Crystal	Symmetry	Case	Theory	Remark	Result	experimental value
SnBi	#194	-	PBEsol	doubtful: it includes the strain energy of another functional's geometry	energy relative to the Cmce phase 39.18 meV atom⁻¹	-
thallium(I) triiodide	#139	-	PET-OMAD-S (machine-learned potential)	doubtful: it includes the strain energy of another functional's geometry	E_form -0.38 eV/atom	-
cubic perovskite monostrontium ruthenate	-	-	PBEsol	-	total magnetic moment per atom 0.30 Bohr magnetons per atom	SrRuO3 (GdFeO3-type orthorhombic perovskite, Pnma): saturation moment per atom 0.32 μB (approximate)
iron palladium	#156	-	PET-OMat-S (machine-learned potential)	-	average volume per atom 13.9 A^3/atom	-
titanium monoaluminide	#187	+2% (0001) biaxial strain	MEAM (force field)	-	softest optical mode frequency at q = 0 (negative if unstable) 238.2 cm-1	-
Li₂VSe₂	#23	-	PET-OMat-S (machine-learned potential)	-	average volume per atom 20.7 A^3/atom	-
Pb₂BiTaS₆	#12	-	RPBE	-	me* 0.27 m_0	-
zeta phase FeZn₁₃	-	-2% (001) biaxial strain	LDA	-	DOS near EF (about ±0.4 eV) 0.312 states/eV per atom; largest atomic spin magnetic moment 0.000 μ_B	-
RhCu	Pmmn	-	LDA	doubtful: it includes the strain energy of another functional's geometry	energy relative to the ordered P6̄m2 structure -39.41 meV atom⁻¹	-
Hg₆S₂Se₃Te	#156	-	Stillinger-Weber (force field)	-	bulk elastic modulus 54 GPa	-
Zr₂Ta₃C₅	#166	-2.4% (0001) biaxial strain	PBEsol	-	average volume per atom 11.2 A^3/atom	-
rutile stannic oxide	#136	+3% axial strain in the [001] direction	MS2	without LO-TO splitting	ω_max(Γ) 754 cm-1	unstrained SnO2 (rutile (cassiterite), P42/mnm): highest zone-centre phonon 773 cm⁻¹ (Raman)
CsCl-type thallous iodide	-	-	LDA	-	theoretical band-gap energy 1.08 eV	TlI (Cmcm): band gap 2.79 eV
Au3Al2GaTe6	Cm	-	PBE	-	DOS near EF (about ±0.4 eV) 0.264 states/eV per atom	-
Cd₆ZnS₇	#119	-1% (110) biaxial strain	PBE	-	harmonic average of the effective mass of holes over crystal directions 0.334 m_0	-
MgHg3S3Se	Pm	-	PBE0@PBE	-	theoretical Eg (direct) 1.510 eV	-
SnSi₂O₆	#5	-	mBJ	doubtful	harmonic average of the effective mass of holes over crystal directions 3.550 m_0	-
lanthanum scandium oxide	#156	constrained to the LaLuO₃ lattice	r2SCAN	-	⟨dNN⟩ 2.207 Å; ⟨dNN⟩ (Sc site, 4-fold coordination) 2.131 Å	-
zinc-blende mercuric selenide	-	-	PBEsol	without LO-TO splitting	ω_max(Γ) 126 cm-1	highest zone-centre phonon 133 cm⁻¹ (90 K, Raman scattering)
B2 CoAl	Pm-3m	+1% uniaxial strain along [111]	MACE-MPA-0 (machine-learned potential)	-	E_strain 1.170 meV atom⁻¹; longitudinal stress in uniaxial tension (+) or compression (−) 3.195 GPa	-
SnGe5Si10	P1	-3.6% uniaxial strain along [010]	PBEsol	-	average volume per atom 21.2 A^3/atom	-
ZrSi₄Ge₅	#119	-	r2SCAN+rVV10	doubtful: it includes the strain energy of another functional's geometry	E_form 0.14 eV/atom	-
Ga2AlN2As	P3m1	+2.4% uniaxial strain along [11-20]	MACE-MPA-0 (machine-learned potential)	-	E_strain 2.795 meV atom⁻¹; longitudinal stress in uniaxial tension (+) or compression (−) 2.602 GPa	-
simple cubic elemental bismuth	-	-	PBE	-	average volume per atom 35.2 A^3/atom	Bi (R-3m): volume 35.38 Å³/atom (diffraction)
Cd2SSe	-	sheet	PBEsol	doubtful	VBM depth below vacuum 4.91 eV	-
Ti₄AlN₃	#194	-1.5% axial strain in the [0001] direction	GFN1-xTB (tight binding)	-	E_strain 1.637 meV atom⁻¹; longitudinal stress in uniaxial tension (+) or compression (−) -3.386 GPa	-
NbVMoO₈	#8	-1% axial strain in the [001] direction	r2SCAN	-	average volume per atom 13.4 A^3/atom	-
BeSO4	I-4	-	MACE-MPA-0 (machine-learned potential)	-	E_form -2.01 eV/atom	formation enthalpy -1200.8 kJ/mol, or -2.0742 eV/atom (tetragonal, 298 K)
Al₄C₂Sn	#160	-	vdW-DF-cx	-	E_form 0.09 eV/atom	-
lanthanum aluminum oxide	#148	-	PBEsol	-	E_form -3.13 eV/atom	LaAlO3 (perovskite, R-3c): formation enthalpy -1801.6 kJ/mol, or -3.7345 eV/atom (298 K)
CoNi₄Al₇	#10	pressurized to 4 GPa	PBE	-	average volume per atom 14.3 A^3/atom	-
WSeTe	#164	P3̄m1-ordered, unlike-pair fraction 25%	PBE+D3(BJ)	-	crystallographic density Dx 9.884 g/cm3; ⟨dNN⟩ 2.601 Å; a 3.382 Å; c-axis length 26.49 Å	-